Computed values

With SevenNet-l3i5 (machine-learned potential), we obtain for Ir<sub>2</sub>CoAl<sub>3</sub> (P-3m1) (remark: without LO-TO splitting) a highest optical phonon frequency at Γ of 367 cm^-1.
With MACE-MPA-0 (machine-learned potential), we obtain for CdGaAlSe<sub>3</sub>Te (P1) (remark: without LO-TO splitting) a highest optical phonon frequency at Γ of 323 cm^-1.
With LDA, we obtain for Zr<sub>2</sub>TiCu (P4/mmm) (remark: without LO-TO splitting) a highest optical phonon frequency at Γ of 245 cm^-1.
Calculations on Cs<sub>3</sub>K<sub>2</sub>AuSb<sub>2</sub> (R-3m) (ε<sub>biax</sub> = +2.4% in the (0001) plane, all other strains zero) with PBEsol (remark: without LO-TO splitting) yield a highest optical phonon frequency at Γ of 164 cm^-1.
Calculations on AuCrO<sub>2</sub> (P6<sub>3</sub>/mmc) with HSE06 (remark: not the ground state; without LO-TO splitting) yield a highest optical phonon frequency at Γ of 708 cm^-1.
With PET-MAD-S 1.6 (machine-learned potential), we obtain for Cd<sub>5</sub>S<sub>2</sub>Se<sub>2</sub>Te (R3m) (remark: without LO-TO splitting) a highest optical phonon frequency at Γ of 284 cm^-1.
With PBEsol, we obtain for SrSn4Se5 (Immm) (remark: without LO-TO splitting) a highest optical phonon frequency at Γ of 181 cm^-1.
With r2SCAN, we obtain for TaSi (Pnma) (-0.5% uniaxial strain parallel to [001]) (remark: without LO-TO splitting) a highest optical phonon frequency at Γ of 449 cm^-1.
With HSE06, we obtain for Zr<sub>2</sub>Ge (I4/mcm) (remark: without LO-TO splitting) a highest optical phonon frequency at Γ of 261 cm^-1.
With LDA, we obtain for KGaSn (P63/mmc) (remark: doubtful: the smearing may have much effect on the result; without LO-TO splitting) a highest optical phonon frequency at Γ of 222 cm^-1.
With HISS, we obtain for Ir2AuZn3 (Cmmm) (remark: without LO-TO splitting) a highest optical phonon frequency at Γ of 225 cm^-1.
With HSE06, we obtain for BaNi<sub>2</sub>Cd (R-3m) (remark: without LO-TO splitting) a highest optical phonon frequency at Γ of 210 cm^-1.
Calculations on MgCd<sub>2</sub>S<sub>3</sub> (Cmc2<sub>1</sub>) with PBEsol (remark: without LO-TO splitting) yield a highest optical phonon frequency at Γ of 338 cm^-1.
Calculations on SrCaY2Au4Zn4 (C2/m) (-1.2% biaxial strain in the (001) plane) with MACE-MPA-0 (machine-learned potential) (remark: without LO-TO splitting) yield a highest optical phonon frequency at Γ of 165 cm^-1.
Calculations on 2H-niobium(IV) selenide ((0001) plane strained biaxially by +4.5%) with rVV10 (remark: without LO-TO splitting) yield a highest optical phonon frequency at Γ of 243 cm^-1.
Calculations on bronze-phase titania (+1.5% shear, axes [001] and [010]) with PBEsol (remark: without LO-TO splitting) yield a highest optical phonon frequency at Γ of 836 cm^-1. In the lab, TiO2 (C2/m) shows a highest zone-centre phonon of 857 cm⁻¹ (nanostructure, Raman spectroscopy).